PBEsol predicts that Na4Mg2SeS3 [Fmm2] (+1.5% uniaxial strain along [010]) has a static relative permittivity of 7.
PBE gives TaVO5 [#10] a theoretical smallest valence-to-conduction band gap at the same k-point of 1.052 eV.
LAK gives EuGa4 [I4/mmm] a theoretical energy gap of 0.0 eV.
EAM (force field) gives CuZr [Cm] (-1.2% biaxial strain in the (100) plane) (remark: doubtful: it relaxed to a cell whose proportions differ from the given one's by over 8%) an atomic volume of 18 Å3/atom.
PBE gives Li2TiF6 [P42/mnm] (-1% uniaxial strain along [100]) a c-axis length of 9.071 Å, a D_calc of 2.906 g/cm^3, a nearest-neighbor distance averaged over all atoms of 1.925 Å, a distance from lithium to the closest atom in its first coordination shell of 2.045 Å, a first-shell Li bond distance (max.) of 2.120 Å and a mean transverse normal strain of 0.294 %. As measured, unstrained Li2TiF6 (P42/mnm) has a = 4.63, c = 8.935 Å (diffraction).
PBE gives HfSc [#65] an atomic volume of 23 Å3/atom.
PBEsol predicts that Fe4Co [#69] (ε_biax = +2% in the (001) plane) has a spin polarization near EF of -0.10 %, a maximum spin magnetic moment on a single atom of 2.527 μB and an average in-plane stress (tensile positive) of 6.323 GPa.
HSE06@PBE gives a sheet of Ga6TeSe2S3 (uniaxial strain εxx = -1.6%, x ∥ shortest lattice vector) a theoretical energy gap of 2.7 eV.